DFT results

compound  symmetry  measured  theory  volume [Å³/atom]
CdZnF5  C2/c  -  r²SCAN  13.7
AuLaSrGe  #216  -  r²SCAN  27.3
AlRuSc₆  #139  -  r²SCAN  21.6
Bi₃LaBa₄O₁₂  #229  -  r²SCAN  17.1
NiSmGe₃  #65  -  r²SCAN  18.3
ZnCuAg₂Cl₆  #1  -  r²SCAN  23.6
SmKP₄O₁₂  #15  volume 13.39 Å³/atom (diffraction)  r²SCAN  13.4
Cu₂BaBSe₄  #121  -  r²SCAN  21.6
Ba8SrMg4H  I4/m  -  r²SCAN  45.2
AuAsTe2  P4/mmm  -  r²SCAN+rVV10  24.2
Ga₄In₅Ag  #123  -  r²SCAN  21.8
MnVNb  #38  -  r²SCAN  14.6
LiPdO2  P-1  -  r²SCAN  10.4
W₂Hg₂O₇  #13  -  r²SCAN  15.2
Fr3Sb  Fm-3m  -  r²SCAN+rVV10  50.3
FeZr₂  #140  volume 19.01 Å³/atom (diffraction)  r²SCAN  19.0
potassium barium hexanitrocuprate(II)  #69  volume 14.61 Å³/atom (diffraction)  r²SCAN  14.4
Nb₂TaMg₂O₈  #2  -  r²SCAN  11.2
C₁₂H₁₂N₄O₄Zn  #2  -  r²SCAN+rVV10  9.9
BaMgAl  C2/m  -  r²SCAN  34.0
Zn₃Cu₃Ni₂  #47  -  r²SCAN  11.7
AlPdCa  #189  -  r²SCAN  20.1
Co₃ZrSi₂  #191  -  r²SCAN  12.6
La₂BaF₈  #12  -  r²SCAN  14.9
RbV₃O₁₂Se₂  #173  volume 14.05 Å³/atom (293 K, diffraction)  r²SCAN  14.0
NpCs₃Cl₆  #12  -  r²SCAN+rVV10  38.5
TcKF₆  #225  -  r²SCAN  23.0
Al₄Cu₃PtLa₂  #115  -  r²SCAN  18.9
YAcAs₂O₈  #82  -  r²SCAN  13.0
PSI  #19  -  r²SCAN+rVV10  29.1
Cu₄ScY₃  #123  -  r²SCAN  19.8
CuSc₈Se₃  #6  -  r²SCAN  20.6